At the DFT-LDA level, La2Fe2Al2C (C2/m) shows a cell volume per atom of 17.7 Å³/atom.
According to PBE0, Cd2OSe (I-42d, No. 122) has a cell volume per atom of 21.6 Å³/atom.
According to PET-MAD-S 1.6 (machine-learned potential), LuNbS4 (P2/c) has a cell volume per atom of 21.1 Å³/atom.
At the r2SCAN meta-GGA level, cubic perovskite TaCsO3 shows a cell volume per atom of 13.9 Å³/atom.
At the r2SCAN+D3(BJ) level, SrCaMgPAs (Cmc21) shows a cell volume per atom of 25.4 Å³/atom.
At the HSE06 hybrid DFT level, GaCo2Cr (I4/mmm, No. 139) (remark: doubtful) shows a cell volume per atom of 13.6 Å³/atom. In experiments on GaCo2Cr (Fm-3m), the volume is 12.23 Å³/atom (diffraction).
According to AM05, FeB (Cmcm, No. 63) (+2.4% biaxial strain in the (001) plane) has a cell volume per atom of 7.8 Å³/atom. In experiments on unstrained FeB (Pnma), the volume is 8.23 Å³/atom (300 K, diffraction).
At the TM level, MoMnTa8 (P-1, No. 2) shows a cell volume per atom of 16.9 Å³/atom.
At the DFT (PBEsol) level, ferroelectric NbLiO3 (R3c, No. 161) (-0.5% biaxial strain in the (0001) plane) shows a cell volume per atom of 10.4 Å³/atom. In the lab, unstrained NbLiO3 (R3c) shows a volume of 10.62 Å³/atom (300 K, diffraction).
At the DFT (PBEsol) level, InBPSb (Pmm2) shows a cell volume per atom of 20.5 Å³/atom.
According to r2SCAN meta-GGA, WCd2MgO6 (R3, No. 146) (at 7.5 GPa) has a cell volume per atom of 11.1 Å³/atom.
According to r2SCAN+D3(BJ), Sb2Se3 (C2/m, No. 12) has a cell volume per atom of 27.1 Å³/atom. As measured, Sb2Se3 (Pnma) has a volume of 27.09 Å³/atom (diffraction).